HSE06 predicts that Ba2AuO2Br (space group R-3m) has a calculated lowest direct band-gap energy E_dir of 3.597 eV.
PET-OMAD-S (machine-learned potential) gives Nb2GaSi (space group P63/mmc) (remark: without LO-TO splitting) a maximum zone-center phonon frequency (no LO-TO splitting) of 440 cm^-1.
r²SCAN gives Cu2ZnSnS2Se2 (space group P1) (P1-type order, 50% pairs of dissimilar atoms) an average volume per atom of 21 Å³/atom.
MEAM (force field) gives TiNiAl6 (space group C2/m) (C2/m order with 83% unlike pairs) (remark: doubtful: it relaxed to a cell whose proportions differ from the given one's by over 8%) a θD from the mean sound velocity of 450.2 K.
r²SCAN gives CuScS2 (space group P-4m2) a calculated lowest direct band-gap energy E_dir of 2.029 eV. In the lab, CuScS2 (P3m1) shows a smallest direct gap of 2.3 eV (optical absorption).
HISS predicts that MnPd2Al4 (space group R-3m) (AFM stacking of FM (10-10) layers) has a magnetization M of 0.0 μB per atom.
PET-OMat-S+D3(BJ) (machine-learned potential) predicts that C14H18Au2Cl4N2 (space group C2/m) has an average volume per atom of 11 Å³/atom. In experiments on it, the volume is 11.88 Å³/atom (298 K, diffraction).
MACE-MPA-0 (machine-learned potential) gives Zr6CuGa2 (space group P-62m) (remark: without LO-TO splitting) a maximum zone-center phonon frequency (no LO-TO splitting) of 180 cm^-1.
PBEsol predicts that Sc4NiIn3 (space group P4/mmm) (nonmagnetic calculation) has an electronic density of states near the Fermi level (within about 0.4 eV) of 0.757 states/eV per atom and an E − E(FM start) of 0.00 meV per Ni atom.
LDA gives Co3Zn (space group R-3m) an average volume per atom of 11 Å³/atom.
rev-vdW-DF2 gives Ga4Al4Te3SeS4 (space group P3m1) (uniaxial [11-20] strain of -4.5%, laterally clamped) a CBM effective mass of 0.44 m_e.
PBEsol gives K2FeF5 (space group P4/mmm) a formation enthalpy of -2.5 eV/atom.
PBEsol gives Sr3Ag2Zn2P4 (space group P-3m1) (-2.4% (10-10) biaxial strain) a calculated band-gap energy of 0.0 eV.
AM05 gives CdHfN2 (space group I41/amd) (remark: doubtful: it includes the strain energy of another functional's geometry) a formation enthalpy of -0.7 eV/atom.
LDA predicts that Ba2Hg4Si3GeO14 (space group Pm) has a calculated band-gap energy of 0.9 eV.
GAM predicts that Ba2Ag4Sn3P (space group P-4m2) ([110]–[001] shear strain: +4.5%) has a calculated band-gap energy of 0.0 eV.
r²SCAN predicts that Pt4In3Ge (space group I4/mmm) has a formation enthalpy of -0.3 eV/atom.
MACE-MPA-0 (machine-learned potential) predicts that Be2C3 (space group Pnnm) (remark: doubtful: it relaxed to a cell whose proportions differ from the given one's by over 8%) has a lowest optical-branch frequency at the BZ center (negative for an imaginary mode) of 193.1 cm^-1.
HSE06+D3 predicts that TiPt2S3Se3 (space group P3m1) has a volumetric mass density of 6.867 g cm⁻³, an avg. NN distance rNN of 2.434 Å, a length of lattice vector a of 3.567 Å, a lattice constant c of 16.92 Å and an average distance from the Ti site to its 6 nearest neighbors of 2.498 Å.
SevenNet-l3i5 (machine-learned potential) gives WTi5ZrN7 (space group R3m) a bulk modulus of 268 GPa.
HISS predicts that C3H5As3O8 (space group Cmc21) has a calculated band-gap energy of 4.0 eV.
SevenNet-0 (machine-learned potential) gives La2Dy2Ge2O (space group I4/mmm) (remark: without LO-TO splitting) a maximum zone-center phonon frequency (no LO-TO splitting) of 221 cm^-1.
MGGAC predicts that Be2Mg3Se2Te3 (space group R3m) (remark: doubtful) has a CBM effective mass of 0.31 m_e.
r²SCAN predicts that TiNbNi2Cu2 (space group P-3m1) has a formation enthalpy of -0.1 eV/atom.